When trigonal Al<sub>3</sub>As<sub>2</sub>InN<sub>2</sub> [P3m1, no. 156] ((11-20)-plane biaxial strain: +1%) is calculated with DFT (PBEsol), the computed bandgap energy is 0.00 eV.
We ran DFT (PBEsol) on trigonal BaCa<sub>2</sub>S<sub>3</sub> [P-3m1, no. 164] and found that its static relative permittivity is 13.1.
When tetragonal GaNbPd<sub>6</sub> [P4/mmm, no. 123] is calculated with MACE-MPA-0 (machine-learned potential), the lowest zone-center optical phonon frequency (negative if imaginary) is 96.47 1/cm.
When tetragonal AuY<sub>2</sub>Zn [P4/mmm, no. 123] is calculated with MACE-MPA-0 (machine-learned potential), the polycrystalline shear modulus in the Voigt-Reuss-Hill approximation is 32.99 GPa, the E<sub>Hill</sub> is 85.37 GPa, the elastic stiffness coefficient c<sub>11</sub> is 105.8 GPa, the elastic stiffness coefficient c<sub>12</sub> is 52.27 GPa, the elastic stiffness coefficient c<sub>13</sub> is 50.30 GPa and the elastic stiffness coefficient c<sub>33</sub> is 103.7 GPa.
When wurtzite-stannite copper zinc silicon sulfide (uniaxially strained by +0.75% along [001]) is calculated with GW (G0W0@r2SCAN), the computed bandgap energy is 2.27 eV. Experimentally, unstrained Cu2ZnSiS4 (orthorhombic, wurtzite-derived, Pmn21) has a band gap of 3.04 eV.
We ran DFT (r2SCAN) on rhombohedral CdMgS<sub>3</sub>Zn [R3m, no. 160] (uniaxially strained by +1% along [11-20]) and found that its c-axis lattice parameter is 29.40 Å, its crystallographic density D<sub>x</sub> is 3.656 g/cm^3, its average nearest-neighbor distance is 2.410 Å, its shortest Cd nearest-neighbour distance is 2.510 Å, its distance from Cd to its farthest first-shell neighbor is 2.540 Å and its mean lateral strain ε<sub>lat</sub> is -0.333 %.
We ran DFT (PBEsol) on rhombohedral Cs<sub>3</sub>K<sub>3</sub>S<sub>2</sub>Se<sub>3</sub>Te [R3, no. 146] and found that its cell volume per atom is 38.5 Å3/atom.
When B2NP [P-4m2] (+2% biaxial strain in the (001) plane, other dimensions held) is calculated with DFT (PBEsol), the energy difference ΔE with respect to the unstrained lattice is 11.16 meV/atom and the ⟨σ<sub>∥</sub>⟩ (tension positive) is 10.23 GPa.
We ran rVV10 on tetragonal Ag<sub>2</sub>Lu [I4/mmm, no. 139] and found that its cell volume per atom is 20.9 Å3/atom.
When cubic calcium iron hydride [Fm-3m, no. 225] is calculated with DFT (PBEsol), the polycrystalline shear modulus in the Voigt-Reuss-Hill approximation is 47.00 GPa, the E<sub>Hill</sub> is 113.3 GPa, the elastic stiffness coefficient c<sub>11</sub> is 139.1 GPa, the elastic stiffness coefficient c<sub>12</sub> is 26.34 GPa and the elastic stiffness coefficient c<sub>44</sub> is 41.61 GPa.
We ran DFT (PBEsol) on GaSbO4 [F-43m] and found that its incompressibility is 89 GPa.
When HfCuRhIn [F-43m] is calculated with DFT (LDA), the lowest zone-center optical phonon frequency (negative if imaginary) is 111.9 1/cm.
We ran DFT (r2SCAN) on Ta2Co3Ru3 [Fmmm] and found that its cell volume per atom is 13.2 Å3/atom.
We ran optB86b-vdW on triclinic AlGaHgS<sub>2</sub>SeTe [P1, no. 1] (remark: doubtful: it includes the strain energy of another functional's geometry) and found that its ΔE<sub>f</sub> is -0.61 eV atom⁻¹.
We ran SevenNet-0 (machine-learned potential) on monoclinic Cl<sub>4</sub>In<sub>2</sub>KTl [P2/m, no. 10] and found that its polycrystalline shear modulus in the Voigt-Reuss-Hill approximation is 5.27 GPa, its E<sub>Hill</sub> is 14.58 GPa, its ν (Hill average) is 0.382, its polycrystalline P-wave velocity is 2.687 km/s, its aggregate shear-wave velocity V<sub>S</sub> is 1.173 km/s and its Θ<sub>D</sub> (elastic) is 122.6 K.
When tetragonal SnYZr [P4/nmm, no. 129] is calculated with hybrid DFT (HSE06), the incompressibility is 80 GPa.
When orthorhombic Ba<sub>2</sub>Ge<sub>4</sub>Ni<sub>2</sub>SbSn [Amm2, no. 38] (in the Ba<sub>2</sub>Pt<sub>2</sub>SnSbGe<sub>4</sub> lattice) is calculated with PET-OMat-S (machine-learned potential), the lowest zone-center optical phonon frequency (negative if imaginary) is 59.00 1/cm.
When cubic AsCu<sub>2</sub> [Fm-3m, no. 225] is calculated with DFT (PBEsol), the cell volume per atom is 14.9 Å3/atom. Measurements on AsCu2 (P4/nmm) find a volume of 14.21 Å³/atom (diffraction).
When cubic NbV<sub>4</sub>W [F-43m, no. 216] is calculated with MACE-MPA-0 (machine-learned potential), the polycrystalline shear modulus in the Voigt-Reuss-Hill approximation is 95.81 GPa, the E<sub>Hill</sub> is 250.2 GPa, the elastic stiffness coefficient c<sub>11</sub> is 325.6 GPa, the elastic stiffness coefficient c<sub>12</sub> is 158.8 GPa, the elastic stiffness coefficient c<sub>44</sub> is 105.1 GPa and the ν (Hill average) is 0.305.
When MnS [Cmc21] (on the lattice of MnSe) is calculated with PBEsol+DMFT, the largest persistent d-electron local moment in the paramagnet is 4.824 μ_B and the maximum short-time (τ = 0) d-shell moment is 4.842 μ_B.
When orthorhombic Cr<sub>2</sub>HfMo<sub>2</sub>Zr [Imm2, no. 44] is calculated with DFT (PBEsol), the cell volume per atom is 16.1 Å3/atom.
We ran DD-RSH-CAM on monoclinic C<sub>2</sub>Cl<sub>4</sub>S<sub>2</sub> [P2<sub>1</sub>/c, no. 14] and found that its computed bandgap energy is 5.93 eV.
When trigonal CaLa<sub>2</sub>Te<sub>3</sub> [P-3m1, no. 164] (+3.6% shear deformation between [0001] and [1-100]) is calculated with OFR2, the DOS near E<sub>F</sub> (about ±0.2 eV) is 0.466 states/eV per atom, the energy difference ΔE with respect to the unstrained lattice is 5.952 meV/atom and the shear stress τ is 1.661 GPa.
We ran DFT (r2SCAN) on tetragonal AgCa<sub>3</sub>Ga<sub>2</sub> [P4/mmm, no. 123] and found that its ΔE<sub>f</sub> is -0.42 eV atom⁻¹.
When Ca2O2Cl3 [C2/m] (-1% uniaxial strain along [100]) is calculated with MACE-MPA-0 (machine-learned potential) (remark: doubtful: it relaxed to a cell whose proportions differ from the given one's by over 8%), the cell volume per atom is 22.4 Å3/atom.
We ran DFT (PBEsol) on orthorhombic Al<sub>2</sub>As<sub>2</sub>InN [Immm, no. 71] and found that its cell volume per atom is 15.8 Å3/atom.
We ran rVV10 on orthorhombic F<sub>2</sub>LaS<sub>2</sub>Sb [Pmn2<sub>1</sub>, no. 31] and found that its computed lowest direct bandgap is 1.810 eV.
When Li2MgGeTe4 [I-4] is calculated with DFT (r2SCAN), the Θ<sub>D</sub> (elastic) is 172.9 K.
When RbLiCdO2 [C2/m] (+1% biaxial strain in the (001) plane) is calculated with DFT (PBEsol), the static relative permittivity is 9.8.
When monoclinic PtSe<sub>4</sub>Sn [P2/m, no. 10] is calculated with DFT (PBEsol), the cell volume per atom is 23.7 Å3/atom.
When tetragonal BaC<sub>2</sub>Fe<sub>2</sub> [I4/mmm, no. 139] is calculated with PET-OMat-S (machine-learned potential) (remark: without LO-TO splitting), the highest-frequency Γ mode without LO–TO splitting is 602 1/cm.
We ran r2SCAN+rVV10 on OsGaAl [I4mm] and found that its cell volume per atom is 13.8 Å3/atom.